Simulation summary

compound  space group  system  measured  functional  remark  result
CsKPdCl4  Pmmm  -  -  LDA  -  theoretical bandgap 1.49 eV
B2AsN  P-4m2  +0.5% biaxial strain in the (001) plane  -  HSE06  without LO-TO splitting  top zone-centre optical mode 884 cm^-1
AuIn3As2Te2  P-4m2  at 4 GPa  -  HSE06  -  average volume per atom 28.9 Å³/atom
Hf2NbRh6Zn3  Immm  -0.75% uniaxial strain along [010]  -  MACE-MPA-0 (machine-learned potential)  -  average volume per atom 15.2 Å³/atom
CaBi2HfO6  R3  -3.6% biaxial strain in the (0001) plane  -  PBEsol  -  average in-plane normal stress (+ tensile, − compressive) -8.684 GPa
CoNi3Mn2  P3m1  -  -  PBEsol  -  average volume per atom 10.4 Å³/atom
PbSe2  I4/mcm  -  -  PET-OMAD-S (machine-learned potential)  without LO-TO splitting  top zone-centre optical mode 251 cm^-1
SrLa2  I4/mmm  -  -  PET-OMat-S (machine-learned potential)  without LO-TO splitting  top zone-centre optical mode 99 cm^-1
YCuP  P-6m2  -  -  HSE06  -  E_form -1.14 eV per atom
RhCu7  P4/mmm  -  -  r²SCAN+SOC  -  average volume per atom 11.8 Å³/atom
TaAlCo4  F-43m  -  -  PBEsol  -  DOS near E_F (about ±0.2 eV) 1.239 states/eV per atom; G_VRH 104.0 GPa; Young's modulus (Voigt–Reuss–Hill average) 273.9 GPa; single-crystal elastic constant C11 364.3 GPa; single-crystal elastic constant C12 191.8 GPa; single-crystal elastic constant C44 117.8 GPa
Y2NBi  P4/nmm  -2% biaxial strain in the (110) plane  -  HSE12+SOC  -  DOS near E_F (about ±0.2 eV) 0.028 states/eV per atom; elastic strain energy 11.88 meV/atom; average in-plane normal stress (+ tensile, − compressive) -4.295 GPa
Au3CuAg2  C2/m  -  -  r2SCAN  -  shortest Au–X distance (X in the first shell) 2.808 Å; d_max from Au to its first coordination shell 2.955 Å
VPd2  Cmcm  -  -  HSE06  doubtful  E_form -0.46 eV per atom
B1 InP  -  +1% biaxial strain in the (110) plane  unstrained InP (F-43m): volume 25.27 Å³/atom (diffraction)  vdW-DF-C09  -  average volume per atom 21.1 Å³/atom
NaInSnF6  P312  -  -  LDA  -  directionally averaged hole effective mass (harmonic mean) 1.198 m₀
Sn2SiS3Se3  P3m1  on the lattice of Sn2GeS3Se3  -  r²SCAN+D3(BJ)  without LO-TO splitting  top zone-centre optical mode 450 cm^-1
Re5Ga  Cmmm  -3% biaxial strain in the (100) plane  -  LAK  -  DOS near E_F (about ±0.2 eV) 0.789 states/eV per atom
ordered Ga0.8Al0.2P0.8Sb0.2  Imm2  -  -  PBEsol  -  softest optical mode frequency at q = 0 (negative if unstable) 59.39 cm^-1
AsNO  I212121  on the lattice of PNO  -  HSE06  -  average nearest-neighbor distance ⟨d_NN⟩ 1.724 Å; mean bond length between the As site and its 4 nearest neighbours 1.727 Å
Ta4Cr3  P6/mmm  +3.6% uniaxial strain along [0001]  -  r2SCAN  -  ⟨ε_⊥⟩ -0.803 %
hexagonal ZnTe  P6_3mc  +2.4% biaxial strain in the (0001) plane, other dimensions held  -  r2SCAN  -  elastic strain energy 11.61 meV/atom; average in-plane normal stress (+ tensile, − compressive) 2.653 GPa
Ra2LaMoO6  Fm-3m  -  -  PET-MAD-S 1.6 (machine-learned potential)  -  longitudinal wave velocity of the polycrystalline aggregate 5.013 km/s; transverse elastic wave velocity in the polycrystal 2.956 km/s; Debye temperature from elastic wave velocities 383.5 K
ordered Mg0.4Cd0.2Zn0.4O  R-3m  +1.5% uniaxial strain along [1-100]  -  PBEsol  -  theoretical bandgap 1.38 eV
CoGa2  P4/mmm  -  -  r2SCAN  -  electron-phonon resistivity at 300 K 9.4 uOhm cm
YTlTe2  R-3m  -  -  SOGGA11-X  -  theoretical bandgap 2.59 eV
Y3Ag2In  P4/mmm  -  -  optB86b-vdW  -  DOS near E_F (about ±0.4 eV) 0.855 states/eV per atom
Zr2HfC2N  P-3m1  on the lattice of Zr2NbC2N  -  r2SCAN  -  DOS near E_F (about ±0.2 eV) 0.160 states/eV per atom; directionally averaged bare plasma frequency 5.469 eV; in-plane Drude plasma frequency 5.865 eV; bare c-axis plasma frequency ω_p,c 4.576 eV; (ρλ)_avg over directions 15.47 10⁻¹⁶ Ω m²; in-plane ρλ product 13.46 10⁻¹⁶ Ω m²
Cs5AuBr4  I4/mmm  -  -  PET-OMat-S (machine-learned potential)  -  single-crystal elastic constant C44 3.21 GPa; ν_H 0.294; longitudinal wave velocity of the polycrystalline aggregate 2.102 km/s; transverse elastic wave velocity in the polycrystal 1.135 km/s; Debye temperature from elastic wave velocities 101.9 K
HfOSe  P4/nmm  -  -  PBEsol  without LO-TO splitting  top zone-centre optical mode 551 cm^-1
RbKAgSb  Ama2  -  -  r²SCAN+D4  -  directionally averaged hole effective mass (harmonic mean) 1.727 m₀
PbSi3CGe3  Pmm2  -  -  PBEsol  -  softest optical mode frequency at q = 0 (negative if unstable) 77.34 cm^-1